Simulation summary

PET-OMat-S (machine-learned potential) run on NbCuCo4 in #216 finished: polycrystalline longitudinal sound velocity = 5.609 km s⁻¹, transverse elastic wave velocity in the polycrystal = 2.868 km s⁻¹, Debye temperature derived from elastic moduli = 416.9 K
PET-OMat-S (machine-learned potential) run on MgZrCu4 in #216 finished: polycrystalline longitudinal sound velocity = 4.953 km s⁻¹, transverse elastic wave velocity in the polycrystal = 2.636 km s⁻¹, Debye temperature derived from elastic moduli = 358.9 K
PET-OMAD-S (machine-learned potential) run on LiAlSi in #216 finished: polycrystalline longitudinal sound velocity = 8.186 km s⁻¹, transverse elastic wave velocity in the polycrystal = 5.027 km s⁻¹, Debye temperature derived from elastic moduli = 641.1 K
DFT-PBEsol run on Ca2NiAuIn4 in #38 finished: polycrystalline longitudinal sound velocity = 3.815 km s⁻¹, transverse elastic wave velocity in the polycrystal = 2.087 km s⁻¹, Debye temperature derived from elastic moduli = 247.4 K
DFT-PBEsol run on ordered RbKSe0.25S0.75 in #6 finished: polycrystalline longitudinal sound velocity = 3.360 km s⁻¹, transverse elastic wave velocity in the polycrystal = 1.843 km s⁻¹, Debye temperature derived from elastic moduli = 191.9 K
PET-OMAD-S (machine-learned potential) run on SrSi2 in P4332 finished: polycrystalline longitudinal sound velocity = 5.333 km s⁻¹, transverse elastic wave velocity in the polycrystal = 2.974 km s⁻¹, Debye temperature derived from elastic moduli = 347.8 K [measured: Debye temperature 380 K (polycrystal, from elastic constants, quoted from Hashimoto et al.)]
DFT-PBEsol run on Nb4VCr in #38 finished: polycrystalline longitudinal sound velocity = 5.310 km s⁻¹, transverse elastic wave velocity in the polycrystal = 1.986 km s⁻¹, Debye temperature derived from elastic moduli = 267.6 K
MACE-MPA-0 (machine-learned potential) run on LiBa2RuO6 in Fm-3m finished: polycrystalline longitudinal sound velocity = 4.891 km s⁻¹, transverse elastic wave velocity in the polycrystal = 2.606 km s⁻¹, Debye temperature derived from elastic moduli = 362.0 K
MACE-MPA-0 (machine-learned potential) run on Sc3SiC in Pm-3m finished: polycrystalline longitudinal sound velocity = 7.995 km s⁻¹, transverse elastic wave velocity in the polycrystal = 4.906 km s⁻¹, Debye temperature derived from elastic moduli = 624.3 K
DFT-PBEsol run on Y2SeS2 in #12 finished: polycrystalline longitudinal sound velocity = 4.707 km s⁻¹, transverse elastic wave velocity in the polycrystal = 2.763 km s⁻¹, Debye temperature derived from elastic moduli = 308.1 K
DFT-HSE06 run on ScZrMn4 in F-43m (remark: doubtful) finished: polycrystalline longitudinal sound velocity = 5.063 km s⁻¹, transverse elastic wave velocity in the polycrystal = 2.940 km s⁻¹, Debye temperature derived from elastic moduli = 360.4 K
DFT-PBEsol run on GaP in #136 finished: polycrystalline longitudinal sound velocity = 5.601 km s⁻¹, transverse elastic wave velocity in the polycrystal = 2.956 km s⁻¹, Debye temperature derived from elastic moduli = 355.4 K [measured: GaP (F-43m): longitudinal speed of sound 6.33 km/s, transverse speed of sound 3.75 km/s; GaP (zincblende, F-43m): Debye temperature 445 K]
PET-OMAD-S (machine-learned potential) run on LaCu3B in #221 finished: polycrystalline longitudinal sound velocity = 4.150 km s⁻¹, transverse elastic wave velocity in the polycrystal = 1.489 km s⁻¹, Debye temperature derived from elastic moduli = 204.2 K
DFT-PBEsol run on Yb2AgRu3Si4 in C222 finished: polycrystalline longitudinal sound velocity = 5.155 km s⁻¹, transverse elastic wave velocity in the polycrystal = 2.835 km s⁻¹, Debye temperature derived from elastic moduli = 369.3 K
DFT-PBEsol run on RuPt in #123 finished: polycrystalline longitudinal sound velocity = 5.594 km s⁻¹, transverse elastic wave velocity in the polycrystal = 3.113 km s⁻¹, Debye temperature derived from elastic moduli = 427.0 K
DFT-PBEsol run on LaSc3 in Cmmm finished: polycrystalline longitudinal sound velocity = 4.404 km s⁻¹, transverse elastic wave velocity in the polycrystal = 2.610 km s⁻¹, Debye temperature derived from elastic moduli = 292.1 K